Computed values

Formula	Space group	observed	Functional	Remark	Energy of formation [eV/atom]
Ba$_{3}$SrGa$_{4}$Si$_{4}$	No. 187	-	HSE	-	-0.5
RbICl$_{2}$ (rubidium dichloroiodide)	No. 194	RbICl2 (Pnma): formation enthalpy = -491.3 kJ/mol (powder, reaction calorimetry with aqueous silver nitrate)	PBEsol+D3(BJ)	-	-1.3
LaAgGa$_{2}$	No. 166	-	LDA	doubtful: it includes the strain energy of another functional's geometry	-0.5
HfTiS$_{4}$	No. 31	-	r²SCAN	-	-1.5
NaRhTe$_{2}$	No. 166	-	GGA-PBEsol	-	-0.5
Al$_{2}$AsPSe$_{6}$Te$_{2}$	No. 1	-	PET-OMat-S (machine-learned potential)	-	-0.3
MgLa$_{2}$SiO$_{6}$	No. 148	-	GGA-PBEsol	-	-3.3
ZrScInAl	No. 139	-	vdW-DF3-opt2	-	-0.4
AgSn$_{2}$As$_{3}$	No. 9	-	PET-OMat-S (machine-learned potential)	-	0.0
Ti$_{2}$RhN	No. 166	-	PET-OMat-S (machine-learned potential)	-	-1.2
Cd$_{2}$SiO$_{4}$ (cadmium orthosilicate)	No. 164	-	r²SCAN	-	-2.0
Ta2MoCu6Al3	Cmmm	-	HSE	-	-0.1
K$_{2}$Ca$_{2}$IBr$_{5}$	No. 1	-	PET-OMat-S (machine-learned potential)	-	-2.0
TaNb$_{2}$N$_{3}$	No. 38	-	HSE	-	-1.3
ZnCd$_{4}$S$_{4}$Te	No. 82	-	vdW-DF-cx	doubtful: it includes the strain energy of another functional's geometry	-0.6
Hf$_{3}$Te$_{5}$Se	No. 146	-	rMS-RPBEl	doubtful: it includes the strain energy of another functional's geometry	-0.9
Ag2ZnGeS2Te2	Fmm2	-	GGA-PBEsol	-	-0.2
ZrNb$_{3}$C$_{4}$	No. 221	-	PET-OMAD-S (machine-learned potential)	-	-0.7
Hg$_{2}$SnSiP$_{4}$	No. 82	-	PBEsol+D3	doubtful: it includes the strain energy of another functional's geometry	-0.1
MgH$_{4}$O$_{2}$Cl$_{2}$	No. 12	formation enthalpy = -305.86 kcal/mol (298 K)	r2SCAN+D3(BJ)	-	-1.5
InB2N2P	P3m1	-	HSE06+D3(BJ)	doubtful: it relaxed to a cell whose proportions differ from the given one's by over 8%	0.2
Ag$_{4}$CaSb$_{2}$	No. 166	-	r²SCAN	-	-0.3
Pt$_{5}$Tl	No. 65	-	HSE	-	-0.1
ZnCdI4	P2221	-	GGA-PBEsol	-	-0.8
BaRh$_{2}$Sn	No. 166	-	optB88-vdW	-	-0.5
Mg$_{3}$Zn$_{4}$S$_{7}$	No. 160	-	AM05	doubtful: it includes the strain energy of another functional's geometry	-1.0
In$_{5}$As$_{3}$S$_{2}$O	No. 25	-	PBEsol+D3(BJ)	doubtful: it includes the strain energy of another functional's geometry	-0.4
ScLi$_{2}$Sb	No. 123	-	HSE	doubtful: it includes the strain energy of another functional's geometry	-0.6
W3Se4Te2	P-3m1	-	rVV10	-	-0.1
W$_{2}$Nb$_{3}$C$_{5}$	No. 187	-	WC	doubtful: it includes the strain energy of another functional's geometry	-0.2
Ti$_{2}$AgAu$_{5}$	No. 65	-	LDA	doubtful: it includes the strain energy of another functional's geometry	-0.3
AuGeAs	No. 160	-	HSE	doubtful: it includes the strain energy of another functional's geometry	-0.1